First-principles data

vdW-DF-C09 run on Ag2KAsO4 [I-42m, No. 121], -1.5% strain applied along the [110] axis finished: calculated smallest direct gap = 0.962 eV
RPBE run on Sc2SeTe2 [P-6m2, No. 187], (0001) in-plane biaxial strain of +2% (remark: doubtful: the gap is so narrow that the bands may be crossed or inverted) finished: calculated smallest direct gap = 0.703 eV
HSE06 run on GaYN2 [R-3m, No. 166] finished: calculated smallest direct gap = 3.174 eV
PBE run on AlGa2Sb3 [P3m1, No. 156] (remark: doubtful: the gap is so narrow that the bands may be crossed or inverted) finished: calculated smallest direct gap = 0.096 eV
PBEsol run on Mo2S3Se [P3m1] finished: calculated smallest direct gap = 1.334 eV
r2SCANh+SOC run on thorium dioxide [Fm-3m, No. 225], (001) in-plane biaxial strain of +2% finished: calculated smallest direct gap = 5.759 eV; vs lab value: unstrained ThO2 (Fm-3m): band gap = 5.75 eV
PBEsol run on Al2GaBP4 [Cm, No. 8] finished: calculated smallest direct gap = 0.644 eV
HSE06+D3(BJ) run on ZnCdO2 [P3m1, No. 156], at the lattice parameters of HgZnO2 finished: calculated smallest direct gap = 1.305 eV
LDA run on GeBiSbTe4, sheet, -1.5% uniaxial strain along a shortest lattice vector finished: calculated smallest direct gap = 0.523 eV
HSE06@PBE run on BiCdS2Cl [Pnma, No. 62] finished: calculated smallest direct gap = 2.893 eV
PBEsol run on GaInSe2, free-standing 2D crystal, at the lattice parameters of InGaS2 finished: calculated smallest direct gap = 1.692 eV
vdW-DF2 run on Ga4TeSeS2 [P3m1, No. 156], (0001) in-plane biaxial strain of +1.6% finished: calculated smallest direct gap = 0.216 eV
GW (G0W0@PBE) run on antifluorite lithium oxide, (110) in-plane biaxial strain of +2.4% finished: calculated smallest direct gap = 7.469 eV
revTPSS run on AlB2N3 [Cmcm, No. 63], under an applied pressure of 4 GPa finished: calculated smallest direct gap = 2.783 eV
r2SCAN run on SnSiO4 [Cmmm, No. 65] finished: calculated smallest direct gap = 2.987 eV
PBEsol0 run on AsAl2BN4 [Pm, No. 6] finished: calculated smallest direct gap = 4.082 eV
HSE06@PBE run on BiSb3Si4O14 [R-3m, No. 166] finished: calculated smallest direct gap = 3.511 eV
LDA run on ZrTiSi2O8 [I-4m2, No. 119] finished: calculated smallest direct gap = 2.581 eV
HSE06 run on 6H-silicon carbide, +3% strain applied along the [0001] axis finished: calculated smallest direct gap = 4.092 eV; vs lab value: unstrained SiC (cubic, F-43m): smallest direct gap = 6.0 eV (300 K)
HSE06@PBE run on lithium metaarsenite [R-3m, No. 166] finished: calculated smallest direct gap = 2.658 eV
PBE run on SnPSe3 [C2/m, No. 12] finished: calculated smallest direct gap = 0.520 eV; vs lab value: SnPSe3 (Pc): band gap = 2.0 eV (77 K)
LAK run on InB3O6 [C2, No. 5] finished: calculated smallest direct gap = 4.206 eV
PBE0@PBE run on corundum-type In2O3 [R-3c], at 2 GPa finished: calculated smallest direct gap = 3.417 eV; vs lab value: In2O3 (Ia-3) at ambient pressure: band gap = 2.7 eV
r2SCAN run on Na2Ba2CS [P-6m2, No. 187] finished: calculated smallest direct gap = 0.654 eV